Computed values

TiNaK2OF5 (I4mm)
functional: SCAN
remark: doubtful: it includes the strain energy of another functional's geometry
E_f: -3.3 eV atom⁻¹

Zn3MgSSe3 (P3m1)
functional: SG4
E_f: -0.8 eV atom⁻¹

Ge4SO7 (R3)
functional: DFT-PBEsol
E_f: -1.2 eV atom⁻¹

MgPbSSe (R-3m)
functional: PET-MAD-S 1.6 (machine-learned potential)
E_f: -1.1 eV atom⁻¹

Ag2Te3 (R-3m)
functional: r²SCAN+D3(BJ)-ATM+SOC
E_f: 0.0 eV atom⁻¹

MoBaSe3 (P63/mmc)
functional: DFT-r2SCAN
E_f: -1.2 eV atom⁻¹

NiPd2CoSi4 (Pm)
functional: DFT (LDA)
E_f: -0.6 eV atom⁻¹

NbIr3 (P63/mmc)
functional: DFT-HSE06
E_f: -0.8 eV atom⁻¹

Fe3Si4 (C2/m), spins ferromagnetic
functional: DFT-PBEsol
E_f: -0.3 eV atom⁻¹

ZrLiNO (Pmmn)
functional: DFT-r2SCAN
E_f: -2.4 eV atom⁻¹

Cd3S2Te (Cm), ordered, space group P1
functional: DFT-HSE06
E_f: -0.7 eV atom⁻¹

Hg4CdS2Se3 (Imm2)
functional: DFT (LDA)
E_f: -0.3 eV atom⁻¹

Heusler Co2MnSi (Fm-3m)
functional: DFT-PBEsol
E_f: -0.5 eV atom⁻¹
experiment: formation enthalpy -0.439 eV per atom (at 298 K, by direct synthesis calorimetry)

Zr2NbB4 (Immm)
functional: DFT-r2SCAN
E_f: -0.8 eV atom⁻¹

Cu2SiSe3 (Cm), Cm order
functional: rSCAN
remark: doubtful: it includes the strain energy of another functional's geometry
E_f: -0.2 eV atom⁻¹

PbAuPdZr (F-43m)
functional: DFT-PBEsol
E_f: -0.4 eV atom⁻¹